Simulation summary

PdNbO4 in I4/mcm by r²SCAN => atomic volume 10.4 Å³ per atom
triclinic Co8AsP7O28 in P1 by r2SCAN+U => atomic volume 11.0 Å³ per atom
monoclinic Y2Sr3Si3 in P2_1/c by r²SCAN => atomic volume 30.7 Å³ per atom
rhombohedral CaSiO3 in R-3 by r²SCAN => atomic volume 13.3 Å³ per atom [experiment: CaSiO3 (P-1): volume 13.26 Å³/atom (diffraction)]
MgBeO2 in P63mc by r²SCAN => atomic volume 9.3 Å³ per atom
orthorhombic Te2SO3 in Pmn2_1 by r2SCAN+rVV10 => atomic volume 19.0 Å³ per atom
triclinic NiGe3 in P-1 by r²SCAN => atomic volume 18.2 Å³ per atom
tetragonal Mn2SiO6 in P4_2/mnm by HSE06 => atomic volume 8.6 Å³ per atom
monoclinic V2SiSe5 in P2_1/m by r2SCAN+rVV10 => atomic volume 21.9 Å³ per atom
triclinic AlZnN in P1 by r²SCAN => atomic volume 12.1 Å³ per atom
Nb5Co4Ge in Imma by r²SCAN => atomic volume 14.6 Å³ per atom
InAlNbSe5 in P1 by r2SCAN+rVV10 => atomic volume 24.9 Å³ per atom
triclinic GeMoSe5 in P-1 by r2SCAN+rVV10 => atomic volume 26.4 Å³ per atom
orthorhombic FeLaSi2 in Cmcm by r²SCAN => atomic volume 18.6 Å³ per atom
trigonal Bi2B9S9 in P-3m1 by r2SCAN+rVV10 => atomic volume 17.3 Å³ per atom
monoclinic RuGa2OS2 in Pc by r2SCAN+rVV10 => atomic volume 17.9 Å³ per atom
Sn5Te4 in P-3m1 by r2SCAN+rVV10 => atomic volume 30.8 Å³ per atom
triclinic V2PdMgO6 in P1 by r²SCAN => atomic volume 10.7 Å³ per atom
orthorhombic Sc7Si3 in Pnma by r²SCAN => atomic volume 21.1 Å³ per atom
monoclinic SnBa2O3 in P2_1/c by r²SCAN => atomic volume 21.2 Å³ per atom
monoclinic PdNi2Fe2As4 in P2_1/m by r2SCAN+rVV10 => atomic volume 14.0 Å³ per atom
TaPd2Se4 in P21/m by r2SCAN+rVV10 => atomic volume 19.6 Å³ per atom
monoclinic Fe2Cu8O7 in C2 by r2SCAN+U => atomic volume 13.6 Å³ per atom
CaPtTe in F-43m by r2SCAN+rVV10 => atomic volume 24.0 Å³ per atom
tetragonal Zn3Cd2Se5 in I-4m2 by r²SCAN => atomic volume 25.0 Å³ per atom
trigonal Ga3N2 in P3m1 by r²SCAN => atomic volume 12.7 Å³ per atom
tetragonal MnCsSe2 in I-4m2 by r²SCAN => atomic volume 30.6 Å³ per atom
tetragonal NiTi2Ge2 in I-42d by r²SCAN => atomic volume 16.2 Å³ per atom
monoclinic SnBe4S4 in Cm by r2SCAN+rVV10 => atomic volume 15.8 Å³ per atom
orthorhombic YAsS in Pnma by r²SCAN => atomic volume 21.1 Å³ per atom
orthorhombic Mn3CdSe4 in Pmma by HSE06 => atomic volume 21.1 Å³ per atom
Pt2CrTiO6 in Cmmm by r2SCAN+U => atomic volume 11.3 Å³ per atom